Cu2P2O7 (P21/c, No. 14) by PBEsol → volume 11 Å³ per atom [experiment: Cu2P2O7 (C2/m): volume 10.91 Å³/atom (diffraction)]
Cu2AlGaO4 (P-6m2, No. 187) by HSE06 → volume 10 Å³ per atom
KMn2F7 (Cmmm, No. 65) by PBEsol → volume 13 Å³ per atom
La4H11F (Cm, No. 8) by r2SCAN → volume 12 Å³ per atom
MgZnGa (I4mm, No. 107) by PBEsol → volume 18 Å³ per atom
C2H8MgN2O4S2 (P21/c, No. 14) by SevenNet-l3i5+D3(BJ) (machine-learned potential) → volume 12 Å³ per atom [experiment: volume 12.83 Å³/atom (diffraction)]
LaLuAl2O6 (P4/mmm, No. 123), at 12 GPa by HSE06 → volume 10 Å³ per atom
Ba6Au3Sb2As (C2/m, No. 12), Immm configuration by r2SCAN → volume 34 Å³ per atom
Sb2RuFeO6 (Cm, No. 8), [100] axis strained uniaxially by -4.5% by CHGNet 0.3.0 (machine-learned potential) (remark: doubtful: it relaxed to a cell whose proportions differ from the given one's by over 8%) → volume 14 Å³ per atom
CuGaSe2 (Ibam, No. 72) by PET-OMat-S+D3(BJ) (machine-learned potential) → volume 20 Å³ per atom [experiment: CuGaSe2 (I-42d): volume 21.76 Å³/atom (293 K, diffraction)]
Ba2Rh2Zn (C2/c, No. 15) by PET-MAD-S 1.6 (machine-learned potential) → volume 24 Å³ per atom
Ag3Sn (P63/mmc) by PBEsol → volume 18 Å³ per atom [experiment: Ag3Sn (Pmmn): volume 18.49 Å³/atom (diffraction)]
MgTi2O4 (Fd-3m, No. 227) by GFN1-xTB (tight binding) → volume 9 Å³ per atom
NiSe2 (C2/m, No. 12), +2.4% isotropic strain within the (001) plane by PBEsol → volume 18 Å³ per atom [experiment: unstrained NiSe2 (Pa-3): volume 17.67 Å³/atom (diffraction)]
V4W (I4/m, No. 87) by HSE06 → volume 14 Å³ per atom
Al5As4Sb (I-4) by r2SCAN → volume 24 Å³ per atom
Ca2Zn4S5Te (P3) by PBEsol → volume 24 Å³ per atom
Mg2CdZnTe4 (C2, No. 5) by PBEsol+D3 → volume 31 Å³ per atom
Sr5Bi2OS (P4/mmm, No. 123) by SevenNet-0 (machine-learned potential) → volume 32 Å³ per atom
Ga4TiO8 (C2/m, No. 12) by r2SCAN → volume 11 Å³ per atom
MgAuSb (F-43m, No. 216), +1% isotropic strain within the (001) plane by PBEsol → volume 23 Å³ per atom
Ti4AlGeC2 (P-6m2, No. 187) by PBEsol → volume 13 Å³ per atom
Cd4S2SeTe (Pmm2, No. 25) by Stillinger-Weber (force field) → volume 28 Å³ per atom
PtSbS (P213, No. 198), at 2 GPa by PBEsol → volume 19 Å³ per atom